InGa<sub>2</sub>N<sub>2</sub>As [P3m1], at 15 gigapascals | OFR2 | V/N 15 Å^3/atom
InGa<sub>6</sub>P<sub>7</sub> [R3m], ε<sub>biax</sub> = +1% in the (0001) plane | MACE-MPA-0 (machine-learned potential) | V/N 22 Å^3/atom
Ba<sub>4</sub>O<sub>3</sub> [P-43m], ε<sub>biax</sub> = +1.2% in the (111) plane | HSE | V/N 32 Å^3/atom
Ta<sub>2</sub>Nb<sub>2</sub>CN [P3m1], ε<sub>biax</sub> = -1% in the (11-20) plane | AM05 | V/N 13 Å^3/atom
triclinic Rb2SeSO5 [P1] | r²SCAN | V/N 21 Å^3/atom
Ca2Pt5AuAl4 [Cmmm], +1.5% uniaxial strain along [001] | optB88-vdW | V/N 18 Å^3/atom
CuPSe [Pmn2<sub>1</sub>] | r²SCAN | V/N 18 Å^3/atom
NbPt3 [Fmmm] | PET-MAD-S 1.6 (machine-learned potential) | V/N 16 Å^3/atom [experiment: NbPt3 (P21/m): volume 15.35 Å³/atom (diffraction)]
ordered Mg<sub>0.4</sub>Zn<sub>0.6</sub>Se<sub>0.8</sub>Te<sub>0.2</sub> [R3m], -2.4% axial strain in the [1-100] direction | HSE | V/N 25 Å^3/atom
Rb<sub>2</sub>TiCl<sub>4</sub>Br<sub>2</sub> [I4/mmm] | r²SCAN+rVV10 | V/N 28 Å^3/atom
RhIrNi<sub>2</sub>Al<sub>4</sub> [Pmm2] | MACE-MPA-0 (machine-learned potential) | V/N 13 Å^3/atom
ordered Mg<sub>0.75</sub>Zn<sub>0.25</sub>O [Imm2], at 4 gigapascals | GGA-PBEsol | V/N 11 Å^3/atom
SrMgSbH [P3m1] | r²SCAN | V/N 24 Å^3/atom
AuIn [I4<sub>1</sub>/amd] | r²SCAN | V/N 20 Å^3/atom
PbZn4SSe4 [I-4m2] | WC | V/N 25 Å^3/atom
V2WIn [P4/mmm] | r²SCAN | V/N 16 Å^3/atom
CoNi<sub>3</sub>Cu<sub>8</sub> [P-3m1] | GGA-PBEsol | V/N 11 Å^3/atom
Zr<sub>4</sub>InC<sub>2</sub>S [P-6m2] | SevenNet-0 (machine-learned potential) | V/N 17 Å^3/atom
WC-type ZrS | r²SCAN+SOC | V/N 18 Å^3/atom [experiment: ZrS (P4/nmm): volume 19.88 Å³/atom (diffraction)]
Mg5ZnTe6 [P-31m], +1% uniaxial strain along [0001] | HSE | V/N 26 Å^3/atom
LaGaSe<sub>2</sub> [P2<sub>1</sub>], ε<sub>biax</sub> = +1% in the (001) plane | HSE | V/N 25 Å^3/atom
LuSc<sub>3</sub>Ti<sub>2</sub>Co<sub>6</sub> [Cm] | MACE-MPA-0 (machine-learned potential) | V/N 15 Å^3/atom
BaSr2Mg [Fm-3m] | rev-vdW-DF2 | V/N 45 Å^3/atom
Ba<sub>2</sub>CoGa [R3m] | GGA-PBEsol | V/N 33 Å^3/atom